1. hexagonal ThOBr2 (P6_3/mmc): r2SCAN high-frequency dielectric constant 3.94, min. optical phonon freq. (Γ point) 9 cm⁻¹, highest zone-centre vibrational frequency including the LO shift 511 cm⁻¹, average frequency of the IR-active modes 114 cm⁻¹
2. tetragonal HgCdSe4C4N4 (I-4): r2SCAN high-frequency dielectric constant 3.58, min. optical phonon freq. (Γ point) 35 cm⁻¹, highest zone-centre vibrational frequency including the LO shift 2197 cm⁻¹
3. PbBi2S4 (R-3m): r2SCAN high-frequency dielectric constant 11.26, wavenumber of the softest optical phonon 28 cm⁻¹, highest zone-centre vibrational frequency including the LO shift 256 cm⁻¹
4. LiSrP (Pnma): r2SCAN high-frequency dielectric constant 7.09
5. orthorhombic Cu2HoLiCl6 (Pmn2_1): r2SCAN high-frequency dielectric constant 3.29, min. optical phonon freq. (Γ point) 36 cm⁻¹, highest zone-centre vibrational frequency including the LO shift 425 cm⁻¹, average frequency of the IR-active modes 117 cm⁻¹
6. orthorhombic SnGeSe3 (Cmc2_1): r2SCAN high-frequency dielectric constant 8.33
7. monoclinic AlNaBrCl3 (Cm): r2SCAN high-frequency dielectric constant 2.59
8. CaThF6 (P321): HSE06 high-frequency dielectric constant 2.44, min. optical phonon freq. (Γ point) -45 cm⁻¹, highest zone-centre vibrational frequency including the LO shift 528 cm⁻¹
9. ZrTiO4 (P21212): r2SCAN high-frequency dielectric constant 5.66, min. optical phonon freq. (Γ point) 103 cm⁻¹, highest zone-centre vibrational frequency including the LO shift 806 cm⁻¹, average frequency of the IR-active modes 141 cm⁻¹
10. trigonal sodium hexafluorohafnate(IV) (P-31m): r2SCAN high-frequency dielectric constant 2.00, min. optical phonon freq. (Γ point) 83 cm⁻¹, highest zone-centre vibrational frequency including the LO shift 589 cm⁻¹
11. hexagonal ZnRb6Te4 (P6_3mc): r2SCAN high-frequency dielectric constant 3.97
12. hexagonal RbSe (P-62m): r2SCAN high-frequency dielectric constant 3.29
13. monoclinic ordered W0.5Mo0.5O3 (Pm): r2SCAN high-frequency dielectric constant 5.03
14. tetragonal sodium orthophosphate: r2SCAN high-frequency dielectric constant 2.26, wavenumber of the softest optical phonon -97 cm⁻¹, highest zone-centre vibrational frequency including the LO shift 1100 cm⁻¹
15. SrF2 (P-62m): r2SCAN high-frequency dielectric constant 2.32, min. optical phonon freq. (Γ point) 64 cm⁻¹, highest zone-centre vibrational frequency including the LO shift 415 cm⁻¹, average frequency of the IR-active modes 149 cm⁻¹; vs expt.: SrF2 (Fm-3m): electronic permittivity = 2.07 (on a single crystal)
16. cubic caesium hafnium chloride (Fm-3m): r2SCAN high-frequency dielectric constant 2.88
17. cubic TiCu4Se4 (P-43m): r2SCAN high-frequency dielectric constant 9.61, min. optical phonon freq. (Γ point) 70 cm⁻¹, highest zone-centre vibrational frequency including the LO shift 339 cm⁻¹, 1/ε_∞ − 1/ε_0 0.0098
18. tetragonal lithium aluminum tetrafluoride (I-4): r2SCAN high-frequency dielectric constant 1.44
19. tetragonal PbCaBa2F8 (I4/mmm): r2SCAN high-frequency dielectric constant 2.49, wavenumber of the softest optical phonon 74 cm⁻¹, highest phonon frequency 370 cm⁻¹
20. tetragonal NaKO (P4/nmm): r2SCAN high-frequency dielectric constant 2.91, wavenumber of the softest optical phonon 88 cm⁻¹, highest zone-centre vibrational frequency including the LO shift 430 cm⁻¹, ν(K) for oscillation in unison with its own images 131 cm⁻¹
21. tetragonal NaKSe (P4/nmm): r2SCAN high-frequency dielectric constant 3.54
22. cubic ReBiCs2O6 (Fm-3m): r2SCAN high-frequency dielectric constant 5.99, min. optical phonon freq. (Γ point) -128 cm⁻¹, highest zone-centre vibrational frequency including the LO shift 810 cm⁻¹
23. rhombohedral NaKB2O4 (R32): r2SCAN high-frequency dielectric constant 2.34, wavenumber of the softest optical phonon -78 cm⁻¹, highest zone-centre vibrational frequency including the LO shift 1573 cm⁻¹
24. Ag3In(CN)6 (P-31m): r2SCAN high-frequency dielectric constant 3.06, min. optical phonon freq. (Γ point) 40 cm⁻¹, highest zone-centre vibrational frequency including the LO shift 2256 cm⁻¹